[rigid-ion Morse (force field)] Mg1 O2 Zn1 [R3m, no. 160], -0.75% isotropic strain within the (0001) plane (remark: without LO-TO splitting): highest zone-center phonon frequency = 654 cm⁻¹
[r2SCAN] Pt2Al3 [P-3m1]: resistivity times mean free path, ρλ (along c) = 28.93 10⁻¹⁶ Ω m²
[rev-vdW-DF2] graphite (carbon) [P63/mmc, no. 194], +1.5% isotropic strain within the (0001) plane: strain normal to the (0001) plane = 0.293 %
[SevenNet-l3i5 (machine-learned potential)] Cu1 Na2 O2 [I4/mmm, no. 139]: elastic constant C44 = 16.04 GPa, Poisson's ratio (Hill average) = 0.276, longitudinal speed of sound in a polycrystal = 4.745 km/s, transverse speed of sound in a polycrystal = 2.639 km/s, elastic Debye temperature = 359.2 K
[PBEsol] zinc-blende cadmium selenide: volume = 28.2 Å³ per atom [lab value: CdSe (P63mc): volume = 28.05 Å³/atom (diffraction)]
[PBEsol] NbRuRhAl [P4mm]: resistivity times mean free path, ρλ (mean over directions) = 10.42 10⁻¹⁶ Ω m², resistivity times mean free path, ρλ (in the basal plane) = 9.946 10⁻¹⁶ Ω m², resistivity times mean free path, ρλ (along c) = 11.52 10⁻¹⁶ Ω m², Poisson's ratio (Hill average) = 0.321, longitudinal speed of sound in a polycrystal = 6.129 km/s, transverse speed of sound in a polycrystal = 3.149 km/s
[GW (G0W0 from PBE)] Al1 In1 Sb2 [P3m1, no. 156]: computed smallest direct gap = 1.052 eV
[PET-OMat-S (machine-learned potential)] Si1 W1 Zr1 [P3m1, no. 156]: bulk modulus = 143 GPa
[PBE] fcc silver (remark: doubtful): density of states within about 0.2 eV of the Fermi level = 0.276 states/eV per atom
[vdW-DF] NbMo [Cmme] (remark: without LO-TO splitting): highest zone-center phonon frequency = 230 cm⁻¹
[PET-OMAD-S (machine-learned potential)] N2 Nb1 V1 [P-6m2, no. 187]: bulk modulus = 305 GPa
[PET-OMAD-S+D3(BJ) (machine-learned potential)] wurtzite ZnO [P63mc]: volume = 11.6 Å³ per atom [lab value: volume = 11.80 Å³/atom (diffraction)]